Computed values

Crystal	Symmetry	Case	Theory	Result	experimental value
Cd5S2Se2Te	I4mm, no. 107	-	PBEsol	E_f -0.42 eV per atom	-
BiSbTe3	Cc, no. 9	-	PET-MAD-S 1.6 (machine-learned potential)	E_f -0.11 eV per atom	-
TaNbC2	Cm, no. 8	-	PBE	DOS within ~0.2 eV of EF 0.830 states/eV per atom	-
Fe3NiN	Pm-3m, no. 221	-	PBEsol	lattice parameter a 3.711 Å; mass per unit volume 7.804 g/cm3; average nearest-neighbor distance 2.009 Å	a = 3.79 Å (cubic antiperovskite)
CrNbC2	P-6m2	-	PBE	computed energy gap 0.00 eV	-
α-MoCl3	-	-1.2% biaxial strain in the (001) plane	HSE06@PBE	largest local magnetic moment (spin contribution) 1.487 μ_B	-
MgTiO3	P4mm, no. 99	-	LDA	volume 11.7 Å3/atom	MgTiO3 (R-3): volume = 10.25 Å³/atom (diffraction)
SnSi4Ge5	I-4m2, no. 119	-1% uniaxial strain along [110]	TPSS	computed smallest valence-to-conduction band gap at the same k-point 0.202 eV	-